Simulation summary

Within HSE, neutral Te_{Se} in SnGe₃SeTe₃ (No. 8) (48-atom supercell, referenced to the pure elements) is found to have a defect formation energy of 0.20 eV.
The (11-20) surface of Y2CF2 (P-3m1) (10.9 Å film) was studied in GGA-PBEsol, where its ionization energy equals 3.10 eV.
Within HSE, neutral Oᵢ in Sc₄TeSe₃ (No. 47) (32-atom supercell, referenced to the pure elements) (remark: doubtful: it includes the strain energy of another functional's geometry) is found to have a defect formation energy of -4.49 eV.
A two-dimensional structure of Sn₂Se₃ (No. 164) (1-layer-thick film) was studied in r2SCAN+D3(BJ), where its cleavage energy equals 0.34 J/m^2.
Ca₂AgGa₃Ge₄ (No. 21) was studied in GGA-PBEsol (remark: doubtful: the k-mesh, or the interpolation on it, may be too coarse), where its lattice constant a equals 6.230 angstrom, its b-axis lattice constant equals 6.553 angstrom and its unit-cell parameter c equals 10.01 angstrom.
Neutral Arᵢ in CaGe₂P₂ (No. 166) (35-atom supercell, referenced to the pure elements) was studied in MACE-MPA-0 (machine-learned potential) (remark: doubtful: it includes the strain energy of another functional's geometry), where its defect formation energy equals 3.30 eV.
Y8InSe4 (I4/m) was studied in PET-OMat-S (machine-learned potential), where its ΔHf equals -1.10 eV/atom.
A neutral C vacancy (site 4 of 6) in Cr3WMo2C6 (P3m1) (48-atom cell) was studied in r2SCAN+SOC, where its DOS within ~0.4 eV of EF equals 0.346 states/eV per atom.
ScIBr (No. 11) was studied in r2SCAN+D3(BJ), where its volume per atom equals 29.9 Å^3/atom.
Within mBJ, Fr2NiH3F (Fmm2) is found to have a CBM effective mass of 2.76 mₑ.
Within HSEsol, the (110) surface of BeCdSe2 (I-42d) (8.0 Å film) is found to have an ionization energy of 6.53 eV.
Within mBEEF, Cl_{P} in FeCoPd₂P₂ (No. 115) (1 of 8 replaced) is found to have a DOS within ~0.4 eV of EF of 0.442 states/eV per atom.
C_{N} (site 7 of 8) in InGaAl₂N₄ (No. 156) (1 of 24 replaced) was studied in HSE (remark: doubtful: the run may have ended in a false, metastable or unconverged electronic or spin state), where its theoretical maximum gap around the Fermi energy equals 1.251 eV, its cell spin magnetic moment equals 0.000 Bohr magnetons and its largest atomic spin magnetic moment equals 0.000 Bohr magnetons.
Si8Ge3C3Sn2 (Pm) was studied in SCAN+rVV10, where its DOS within ~0.4 eV of EF equals 0.104 states/eV per atom.
Ga substituting for V in zircon-type ScVO4 (I41/amd) (1 in 8) was studied in r²SCAN, where its cell spin magnetic moment equals 2 Bohr magnetons and its largest atomic spin magnetic moment equals 0.357 Bohr magnetons.
Within r2SCAN+D3(BJ)-ATM, the (100) surface of HfZrSn₂S₈ (No. 119) (8.3 Å thick film) is found to have a theoretical band gap of 0.92 eV.
Within GGA-PBEsol, Hf substituting for Gd in GdH2O2Cl (P21/m) (1 in 4) is found to have a cell spin magnetic moment of 20 Bohr magnetons and a largest atomic spin magnetic moment of 6.705 Bohr magnetons.
UPt₄B (No. 191) was studied in AM05, where its DOS within ~0.4 eV of EF equals 1.503 states/eV per atom, its spin polarization P close to the Fermi level equals 76.09 % and its largest atomic spin magnetic moment equals 2.110 Bohr magnetons.
Within r2SCAN+D3(BJ), TiSn₂TaS₈ (No. 10) is found to have a ΔHf of -0.94 eV/atom.
The (112̄0) surface of Ti₄AlSiN₂ (No. 187) (5.9 Å thick film) was studied in r²SCAN, where its specific surface energy equals 2.26 J/m^2.
Si substituting for As in BaPt2As2 (I4/mmm) (1 in 10) was studied in HSE (remark: doubtful: it includes the strain energy of another functional's geometry), where its energy of substitution equals -0.13 eV.
A neutral Li-on-Zn antisite in Li4ZnN2 (R-3m) (28-atom cell, from the pure elements) was studied in MS1 (remark: doubtful: it includes the strain energy of another functional's geometry), where its defect formation energy equals 1.31 eV.
Zr_{Ca} in CaRhAl₅ (No. 123) (1 of 4 replaced) was studied in rVV10+SOC, where its DOS within ~0.4 eV of EF equals 0.300 states/eV per atom.
Measurements on undoped Lu2Si2O7 (C2/m) find an optical gap of 7.15 eV (10 K, exciton peak in synchrotron VUV luminescence excitation). N substituting for O (site 5 of 5) in Lu2Si2O7 (P21/m) (1 in 28) was studied in HSE, where its theoretical maximum gap around the Fermi energy equals 3.038 eV, its theoretical energy of the lowest unoccupied state relative to the highest occupied state equals 2.845 eV, its cell spin magnetic moment equals 1 Bohr magnetons and its largest atomic spin magnetic moment equals 0.596 Bohr magnetons.